When Mg₁₆Ni₂₁O₄₀ (C2/m) is calculated with r2SCAN+U, the formation energy is -1.95 eV per atom. When LiFeP (P4/nmm) is calculated with r²SCAN, the formation energy is -0.60 eV per atom. We ran r²SCAN on ordered Hf₀.₅Zr₁.₅TlC (P3m1) and found that its formation energy is -0.75 eV per atom. We ran r²SCAN on V3Co2PN (Fd-3m) and found that its formation energy is -0.81 eV per atom. When CuMnF₆ (P1̄) is calculated with r2SCAN+U, the formation energy is -2.28 eV per atom. We ran HSE on Al2TiO5 (Pbam) and found that its formation energy is -3.08 eV per atom. Experimentally, Al2TiO5 (rhomb, Cmcm) has a formation enthalpy of -2607.1 kJ/mol (298 K). When W₃ReC₄ (P6̄m2) is calculated with r²SCAN, the formation energy is -0.13 eV per atom. When Ca3Mg6Si5 (P63/m) is calculated with r²SCAN, the formation energy is -0.36 eV per atom. When CsKAs (R-3m) is calculated with r2SCAN+rVV10, the formation energy is -0.51 eV per atom. When monoclinic strontium aluminate is calculated with r²SCAN, the formation energy is -3.32 eV per atom. In the lab, it shows a formation enthalpy of -3.442 eV/atom (298 K, Barin's thermochemical tables). When Ta₆Co₁₆Si₇ G phase is calculated with r²SCAN, the formation energy is -0.48 eV per atom. When ordered W₀.₅Mo₀.₅ (Fd3̄m) is calculated with r²SCAN, the formation energy is 0.00 eV per atom. When Cs₆K₄Pd₃Pt₂C₁₀ (Cm) is calculated with r²SCAN, the formation energy is -0.09 eV per atom. We ran HSE on Zn₃Be₂S₅ (I4̄m2) and found that its formation energy is -1.02 eV per atom. We ran r²SCAN on ScPt2In (Fm-3m) and found that its formation energy is -1.01 eV per atom. When ordered AgGa₀.₅Al₀.₅Te₂ (I4̄) is calculated with r²SCAN, the formation energy is -0.39 eV per atom.